Simulation summary

GFN1-xTB (tight binding) run on diamond cubic Si finished: average volume per atom = 22.0 Å³/atom; vs experiment: volume 20.02 Å³/atom (298 K, diffraction)
HSE06+D3(BJ) run on Nb2S5 (C2, monoclinic), (100) facet, d_slab = 15.6 Å finished: CBM depth below vacuum = 5.61 eV
DFT-PBE run on Ta5NbCN2 (P1, triclinic) finished: N(E) within ~0.4 eV of EF = 0.325 states/eV per atom, mixing enthalpy with respect to Cm Ta5NbN3 and Cm Ta5NbC3 = -24.71 meV/atom
PET-MAD-S 1.6 (machine-learned potential) run on In2Al5AsSb3P3 (Cm) finished: longitudinal wave velocity of the polycrystalline aggregate = 5.006 km/s, transverse sound velocity vt of the polycrystalline aggregate = 2.808 km/s, Debye temperature ΘD from the average sound velocity = 315.2 K
bond-order (force field) run on ordered Cd0.2Zn0.8Te (R3m, rhombohedral) finished: Hill-averaged shear modulus GH = 19.18 GPa, VRH-averaged elastic modulus E = 51.05 GPa, second-order elastic constant C11 = 73.53 GPa, second-order elastic constant C12 = 37.39 GPa, second-order elastic constant C13 = 35.73 GPa, second-order elastic constant C33 = 88.20 GPa
DFT-PBE run on NaTa2O6 (Fd-3m) finished: formation energy per atom = -2.39 eV/atom
PET-OMAD-S (machine-learned potential) run on MoB4 (Immm, orthorhombic) finished: bulk modulus B0 = 272 GPa
DFT-PBEsol run on GaInO3 (R-3, rhombohedral) finished: theoretical Eg = 1.74 eV; vs experiment: GaInO3 (β-Ga2O3 type, C2/m): band gap 3.3 eV (approximate)
DFT-PBEsol run on CuMgZnGaS4 (I-4, tetragonal) finished: ρ_calc = 3.732 g/cm³, average nearest-neighbor distance ⟨dNN⟩ = 2.313 Å, lattice parameter a = 5.399 Å, c = 10.72 Å, avg. distance from Zn to its 4 NNs = 2.320 Å, avg. distance from Mg to its 4 NNs = 2.427 Å
DFT-PBEsol run on ordered Hf0.5Ti0.5Si (Pmn21, orthorhombic), Zr-on-Ti substitution (Zr(Ti)), 25% Zr substitution finished: lattice parameter a = 3.709 Å, unit-cell parameter b = 6.714 Å, c = 5.137 Å, average distance from the dopant site to its 7 nearest neighbors = 2.685 Å, volume change per atom = 2.448 %
DFT-PBEsol run on Cd5S4Te (R3m), (11-20) surface, 8.4 Å film finished: ionisation energy = 5.66 eV
DFT-PBE run on ordered Ta0.5Nb0.5Ru (P4/mmm, tetragonal) finished: N(E) within ~0.2 eV of EF = 0.867 states/eV per atom, mean Fermi speed = 3.973 10⁵ m/s, Hill-averaged shear modulus GH = 82.34 GPa, VRH-averaged elastic modulus E = 221.1 GPa, second-order elastic constant C11 = 397.4 GPa, second-order elastic constant C12 = 138.8 GPa
DFT-PBE run on LuH2, (111) film, ~14 Å thick, outermost H replaced by Br finished: N(E) within ~0.2 eV of EF = 0.149 states/eV per atom
DFT-PBEsol run on KAlGeO4 (P31c, trigonal), vanadium-on-Ge substitution, 1 of 6 replaced (remark: doubtful) finished: ΔE_sub = -1.19 eV
WC run on YAl2 (Fd-3m, cubic), neutral Y-on-Al antisite defect (Y(Al)), 24-atom simulation cell, Al-rich chemical potentials (remark: doubtful: it includes the strain energy of another functional's geometry) finished: ΔEf = 3.38 eV
WC run on BaCaLiMgZn2 (Pm, monoclinic) (remark: doubtful: it includes the strain energy of another functional's geometry) finished: formation energy per atom = -0.11 eV/atom
DFT-PBE run on Hf4Ni4Si3Ge (P-43m, cubic), neutral Ge interstitial (Ge(i)), 24-atom supercell finished: theoretical HOMO-LUMO energy gap ΔEHL = 0.000 eV
DFT-PBEsol run on AlCu (P4/mmm, tetragonal), neutral vacancy on the Cu sublattice (V(Cu)), (001) biaxial strain ε = +1.5%, 32-atom cell, Cu-rich limit finished: ΔEf = 0.23 eV
DFT-PBE run on Ge7Si (Pmm2), neutral Ge vacancy (site 1 of 5), under +3% of biaxial strain in the (100) plane ({110} on the underlying cubic axes), 32-atom cell, Si-rich (remark: doubtful: it includes the strain energy of another functional's geometry) finished: ΔEf = 2.52 eV
HSE06@PBE run on MgCd2Te3 (Imm2), (010) surface, 20.6 Å film finished: CBM depth below vacuum = 3.70 eV
AM05 run on W2MoSi6 (C2/m, monoclinic), (001) facet, d_slab = 17.9 Å finished: work function = 4.01 eV
DFT-PBEsol run on HfZrCu (I4mm) finished: N(E) within ~0.2 eV of EF = 0.536 states/eV per atom, mean Fermi speed = 4.077 10⁵ m/s, Hill-averaged shear modulus GH = 55.00 GPa, VRH-averaged elastic modulus E = 143.8 GPa, second-order elastic constant C11 = 202.1 GPa, second-order elastic constant C12 = 72.53 GPa
revTPSS run on SnOS (P213, cubic), (001) facet, d_slab = 11.5 Å (remark: doubtful: it includes the strain energy of another functional's geometry) finished: surface energy per unit area = 0.77 J m-2
PBE+D3(BJ) run on LiBeP (P4/nmm, tetragonal), (100) facet, d_slab = 7.2 Å finished: CBM depth below vacuum = 2.76 eV
DFT-PBEsol run on TaV4Mo (F-43m, cubic), Fe-on-vanadium substitution (Fe(V)), 1 of 16 replaced (remark: doubtful: the average over energy may be far from the value at the Fermi level itself, and can even change the other way) finished: N(E) within ~0.4 eV of EF = 0.659 states/eV per atom
HSE06@PBE run on Na2Li2TeSe (R3m), (11-20) surface, 7.1 Å film finished: CBM depth below vacuum = 2.19 eV
DFT (r2SCAN) run on NiAg3 (Pm-3m), (111) surface, 9.0 Å film finished: work function = 4.57 eV
DFT-PBEsol run on NaLiNb2O6 (R3, rhombohedral), F-on-O substitution (F(O)) (4-fold site), 1 of 24 replaced finished: ΔE_sub = -0.04 eV
DFT-PBE run on TiGeSi (C2/c, monoclinic) finished: formation energy per atom = -0.47 eV/atom
SCAN run on ordered Sn0.1Si0.4Ge0.5 (I-4, tetragonal), Ga-on-Si substitution (Ga(Si)), 1 of 12 replaced finished: theoretical largest spacing between adjacent energy levels near the Fermi level = 0.625 eV, theoretical HOMO-LUMO energy gap ΔEHL = 0.000 eV
DFT-PBE run on GaAlO3 (R-3, rhombohedral), (11-20) facet, d_slab = 7.3 Å finished: ionisation energy = 6.98 eV
DFT-PBEsol run on wurtzite SiC, neutral Si-on-C antisite defect (Si(C)), 36-atom simulation cell, C-rich chemical potentials finished: ΔEf = 4.67 eV